Simulation summary

Calculations on beta1-trinickel silicide (-0.8% uniaxial strain along [111]) with GGA-PBEsol yield a (ρλ)_c of 23.89 10⁻¹⁶ Ω m², a strain-induced change in total energy of 0.773 meV/atom and a uniaxial stress σ (positive in tension) of -3.011 GPa.
Calculations on Ti$_{2}$RuC (No. 194) with GGA-PBEsol yield a formation energy of -0.62 eV/atom.
Calculations on CdPd (P-6m2) with GGA-PBEsol yield a minimum optical phonon frequency ω$_{min}$ at the Γ point (imaginary modes negative) of 102.2 cm⁻¹, a phonon contribution to the basal-plane electrical resistivity at room temperature of 5.995 micro-ohm cm, a phonon-induced electrical resistivity in the c direction at room temperature of 4.381 micro-ohm cm and an electronic mean free path ℓ at room temperature of 21.34 nm.
With r²SCAN, we obtain for B2 LuAg an elastic tensor component C$_{44}$ of 42.98 GPa, an orientationally averaged unscreened plasma frequency of 5.645 eV, a directionally averaged resistivity–mean free path product of 11.45 10⁻¹⁶ Ω m², a Poisson's ratio (Voigt–Reuss–Hill average) of 0.306, a longitudinal wave speed c$_{L}$ in a polycrystal of 3.498 km/s and a polycrystalline transverse sound velocity of 1.848 km/s.
Calculations on VNbCN (No. 156) with SevenNet-l3i5 (machine-learned potential) yield a volume of 10.2 A^3/atom.
Calculations on AlBNAs (No. 160) with GGA-PBEsol yield a volume of 12.3 A^3/atom.
With HSE03, we obtain for T2-MgAl$_{2}$C$_{2}$ (No. 164) (+2% uniaxial strain along [11-20], other dimensions held) a calculated E$_{gap}$ of 2.21 eV.
With LDA, we obtain for fcc lithium (remark: doubtful: it includes the strain energy of another functional's geometry) a total energy with respect to the body-centered cubic phase of -6.01 meV/atom.
With GW (G0W0@PBE), we obtain for CsCl-type CsBr (Pm-3m) a calculated lowest direct bandgap of 6.673 eV. Experimentally, it has a band gap of 7.3 eV.
With optB88-vdW, we obtain for antifluorite Mg2Sn (Fm-3m) a volume of 26.2 A^3/atom. When Mg2Sn (Fm-3m) is measured, the volume is 25.80 Å³/atom (diffraction).
Calculations on GaAlPSb (No. 25) (-2.4% uniaxial strain along [010]) with HSE yield a calculated lowest direct bandgap of 0.912 eV.
With GGA-PBEsol, we obtain for Nb$_{6}$SnSb (No. 200) a Voigt–Reuss–Hill shear modulus of 68.31 GPa, a VRH-averaged elastic modulus E of 182.3 GPa, a Γ-point frequency of the computational cell's topmost phonon branch of 215.0 cm⁻¹, a Poisson's ratio (Voigt–Reuss–Hill average) of 0.334, a longitudinal wave speed c$_{L}$ in a polycrystal of 5.466 km/s and a polycrystalline transverse sound velocity of 2.728 km/s.